First-principles data

[DD-RSH-CAM] ordered Ga₀.₇₅Al₀.₂₅N (P4̄3m, cubic), -0.8% strain applied along the [001] axis: theoretical smallest direct gap = 4.084 eV; vs measured: Ga0.75Al0.25N (alloy, P63mc): band gap = 3.95 eV (film, 106 nm, 300 K, spectroscopic ellipsometry)
[PET-OMat-S (machine-learned potential)] cadmium zinc selenide Cd₂ZnSe₃ (Imm2, orthorhombic): lowest q = 0 optical phonon frequency ν_opt (minus sign if imaginary) = 43.78 cm^-1, lattice thermal conductivity (κ_xx + κ_yy + κ_zz)/3 at 300 K = 5.625 W/m-K, isotropic average of the lattice thermal conductivity tensor at 300 K in the absence of isotopic disorder = 5.728 W/m-K; vs measured: Cd2ZnSe3 (alloy, P63mc): thermal conductivity = 2.449 W/(m K) (295 K, photopyroelectric diffusivity and effusivity)
[DFT (PBEsol)] ordered Sc₀.₆Ga₀.₄N (R3̄m, rhombohedral): formation enthalpy = -1.28 eV atom⁻¹
[DFT (PBEsol)] YAgSn intermetallic (P6̄m2, hexagonal) (remark: doubtful): electron-phonon resistivity at 300 K = 41.4 uOhm cm
[DFT (PBEsol)] nickel gallium oxide NiGaO₃ (P6₃/mmc, hexagonal) (remark: without LO-TO splitting): top zone-centre optical mode = 718 cm^-1
[DFT (LDA)] ZrSi2 (Cmcm), -3% biaxial strain in the (001) plane: cell volume per atom = 15.3 A^3/atom; vs measured: unstrained ZrSi2 (Cmcm): volume = 16.71 Å³/atom (diffraction)
[DFT (PBEsol)] Rb₂MgSiS₄ (I4̄2m, tetragonal): total (electronic + ionic) dielectric constant = 7.4
[DFT (LDA)] RuLiZn₂ intermetallic (Fm3̄m, cubic) (remark: doubtful): mean Fermi speed = 5.560 10⁵ m/s
[hybrid DFT (HSE06)] gold tin antimonide AuSnSb₂ (Cmmm, orthorhombic), at a pressure of 0.5 GPa (remark: without LO-TO splitting): top zone-centre optical mode = 138 cm^-1
[DFT (r2SCAN)] Y₃CoAl₃Sn₂ intermetallic (P6̄2m, hexagonal): density of states within about 0.2 eV of the Fermi energy = 0.327 states/eV per atom
[DFT (PBEsol)] InGaSb2 (C222): compression modulus = 58 GPa
[DFT (LDA)] ordered Ba₀.₇₅Sr₀.₂₅O (Cmmm, orthorhombic): theoretical energy band gap = 1.93 eV
[DFT (PBEsol)] PbSi₄C (Imm2, orthorhombic), uniaxially strained by -3.6% along [010], zero transverse strain: theoretical energy band gap = 0.00 eV
[BLYP] SnPb4Se2Te3 (R3m): orientationally averaged effective hole mass (harmonic average) = 0.115 m_e
[HISS] Zr₂TiCu intermetallic (P4/mmm, tetragonal): cell volume per atom = 18.9 A^3/atom
[EAM (force field)] CoPt₅ intermetallic (P6̄2m, hexagonal): G_VRH = 65.70 GPa, aggregate Young's modulus Y (VRH) = 181.9 GPa, elastic stiffness constant C11 = 403.8 GPa, elastic stiffness constant C12 = 247.7 GPa, elastic stiffness constant C13 = 194.0 GPa, elastic stiffness constant C33 = 315.1 GPa